TaSbO₄ in P2₁/c, No. 14
functional: r²SCAN
magnetic moment: 0.00 Bohr magnetons per atom

Sn₄IrHf in P4/nbm, No. 125
functional: r²SCAN
magnetic moment: 0.00 Bohr magnetons per atom

CsPCl₆ in R3̄, No. 148
functional: time-dependent LDA
main peak position of the TDDFT energy-loss function: 22.8 eV

Rh₆Sc₂C in Fm3̄m, No. 225
functional: r²SCAN
spectrally averaged (700–1350 nm) volume-normalised absorption of a small nanosphere in water: 6.0 μm² per μm³
spectrally averaged (400–700 nm) volume-normalised absorption of a small nanosphere in water: 11.7 μm² per μm³

α-RuP4 in P21/c
functional: r²SCAN
calculated density: 4.82 g/cc
energy relative to the most stable decomposition products: 17 meV/atom
atomization energy per atom: 4.48 eV/atom
observed: density 4.86 g/cm³ (r (CdP4 type), 298 K, X-ray density)

AuPtY₂ in Fm3̄m, No. 225, wavelength: 633, thickness: 10
functional: PBEsol
minimum principal-axis plasma energy ħω_p,min: 5.83 eV
spectral reflectance at 633 nm: 43 %
plasmonic figure of merit −ε′/ε″ at 633 nm: 0.32
lightness index L*: 65
color coordinate a*: 7
colour coordinate b*: 4

Cs₂S (dicesium sulfide) in P3̄m1, No. 164
functional: r²SCAN, of the electrons alone, at long wavelengths
birefringence δ: 0.094
index of refraction: 1.868

Al₅NiSc in P4/mmm, No. 123
functional: r²SCAN
atomic volume: 16.1 Å³/atom

HfTiCH₂ in P3m1, No. 156
functional: r²SCAN
magnetic moment: 0.00 Bohr magnetons per atom

InS (indium(II) sulfide) in I4/mmm, No. 139
functional: r²SCAN
remark: without LO-TO splitting
highest phonon wavenumber at q = 0 (without LO–TO splitting): 300 cm^-1
observed: InS (Pnnm): highest zone-centre phonon 317.6 cm⁻¹ (single crystal, 300 K, Raman scattering)

AgYBaO₃ in C2/m, No. 12
functional: r²SCAN with independent particles and HSE06's gap, where absorption reaches 1 per μm
absorption onset (α = 1 μm⁻¹): 2.39 eV

KSrCeSbO6 in R3
functional: LAK
calculated minimum direct gap minus fundamental gap with the LAK functional: 0.00 eV

BiCl (bismuth(I) chloride) in C2/m, No. 12
functional: r²SCAN+rVV10, averaged at 300 K
average hole effective mass: 0.44 m_e

HfPbBa₂O₆ in R3̄, No. 148
functional: r²SCAN
E_f: -2.79 eV/atom

orthorhombic perovskite calcium titanium trioxide
functional: HSE06
E_f: -3.27 eV/atom
observed: formation enthalpy -1660.6 kJ/mol (298 K)

AlYC in Cmcm, No. 63
functional: r²SCAN+rVV10
calculated density: 4.35 g/cc
energy relative to the most stable decomposition products: 4 meV/atom
atomization energy per atom: 5.79 eV/atom
D(EF): 0.12 per eV per atom